We ran DD-r²SCANH with spin-orbit coupling on Rb2(NO2)Br (space group #61) and found that its theoretical VBM–CBM gap is 7.45 eV.
When Zr3O (space group #150) is calculated with r2SCAN, the mean specific surface energy of the Wulff polyhedron is 1.37 J/m^2, the area fraction of the dominant facet family in the Wulff shape is 45 %, the flatness of the equilibrium crystal shape is 2, the elongation of the Wulff polyhedron is 1, the sphericity Ψ of the equilibrium particle shape is 0.85 and the formation energy E_f of 5 nm NPs is -1.226 eV per atom.
When Zr5N6 (space group #12) is calculated with r2SCAN, the crystallographic density Dx is 6.23 g/cc, the E_coh is 6.97 eV per atom and the density of states at the Fermi energy is 0.216 per eV per atom.
We ran r²SCAN+rVV10 on PbZnH6F12 (space group #148) and found that its V/N is 11.8 Å3/atom.
We ran r2SCAN on a dilute solid solution of copper in V6RhAl (space group #200) and found that its solution enthalpy ΔH_sol of copper is -0.12 eV, its E_sol(Cu) at the solubility limit is -0.12 eV, its relaxation volume of the Cu solute is -3.0 Å3 and its change in heat of solution ΔH_sol on going from the elemental reference to saturation is 0.00 eV.
When TlDySe2 (space group R-3m) is calculated with r²SCAN+rVV10, the E_f is -1.61 eV per atom.
We ran RPBE on Mn2Pd5In(041) (space group #55) (remark: on (041), nearest to Mn and Pd) and found that its DFT-RPBE CO2 dissociation barrier starting from the gas-phase molecule is 1.27 eV, its RPBE energy of CO2 fragments coadsorbed on neighboring sites is 0.01 eV and its RPBE energy of the CO2 dissociation transition state relative to the gas-phase molecule and clean surface is 1.27 eV.
We ran r²SCAN+rVV10, for its lowest face on KSc9Mg9B30 (space group #157) and found that its surface formation energy per unit area is 0.32 J/m^2 and its work function is 1.39 eV.
We ran r2SCAN on OsGa2 (space group #70) and found that its E_f is -0.20 eV per atom.
When NiPd3GeSb3 (space group #6) is calculated with r2SCAN, the bulk modulus K is 117 GPa.
We ran r²SCAN+rVV10 on K2MgSiS4 (space group C2) and found that its crystallographic density Dx is 2.05 g/cc, its decomposition energy ΔEd (compound minus competing phases) is 48 meV/atom and its E_coh is 3.96 eV per atom.
We ran r2SCAN on Mg3Ni3Al2 (space group P4/mmm) and found that its shear modulus G is 56 GPa and its tensile modulus is 138 GPa.
When In15GaO24 (space group #148) is calculated with the study of doping limits (r²SCAN, against HSE06's band edges), the EF − EV at the p-type doping limit is 1.10 eV and the CBM energy minus n-type Fermi-level pinning energy is -2.08 eV.
When La2TiN3 (space group #15) is calculated with r2SCAN, the E_f is -1.65 eV per atom.
We ran r²SCAN+rVV10 on CsThCuPo3(010) (space group #63) and found that its surface energy per unit area is 0.31 J/m^2.
Measurements on GaSe (2H epsilon layered hexagonal, P-6m2) find a smallest direct gap of 2.02 eV (300 K, optical absorption). Measurements on GaSe (layered) find a band gap of 2.05 eV. When GaSe (space group P-62c) is calculated with HSE06, the theoretical min. direct gap is 2.07 eV and the theoretical band gap in the presence of spin-orbit coupling is 2.04 eV.
We ran r2SCAN on YSc2Rh (space group Pnma) and found that its shear modulus G is 19 GPa and its tensile modulus is 51 GPa.
We ran r²SCAN+rVV10 on AuRhS2 (space group #194) and found that its crystallographic density Dx is 8.07 g/cc, its decomposition energy ΔEd (compound minus competing phases) is -40 meV/atom and its E_coh is 4.43 eV per atom.
We ran r2SCAN on Ti3TaC4 (space group Pm-3m) and found that its E_f is -0.96 eV per atom.
We ran a calculation of effective masses (r²SCAN on HSE06's structure, without spin-orbit coupling) on ZnSb2O4 (space group P42/mbc) and found that its energy of the lowest opposite-spin conduction state above the conduction band minimum is 0.00 eV, its energy of the next band above the CBM at the same k-point, relative to the CBM is 0.17 eV, its smallest energy separation to the next band among states near the valence band maximum is 0.00 eV, its minimum eigenvalue of the hole effective-mass tensor is 1.48 mₑ, its largest principal effective mass of holes is 1.77 mₑ and its abs(Ev↑ − Ev↓) is 0.00 eV.
Experimentally, SrBe2N2 (I4/mcm) has a volume of 11.93 Å³/atom (diffraction). We ran r2SCAN on SrBe2N2 (space group #140) and found that its V/N is 11.8 Å3/atom.
We ran HSE06 on Cs2CaLu4Te8 (space group Pmma) and found that its theoretical VBM–CBM gap is 1.67 eV.
We ran r²SCAN+rVV10 on La5AuTe4(310) (space group #87) and found that its surface energy per unit area is 0.67 J/m^2.
When SnSO4 (space group #62) is calculated with r²SCAN+rVV10, the net magnetization is 0.00 Bohr magnetons per atom.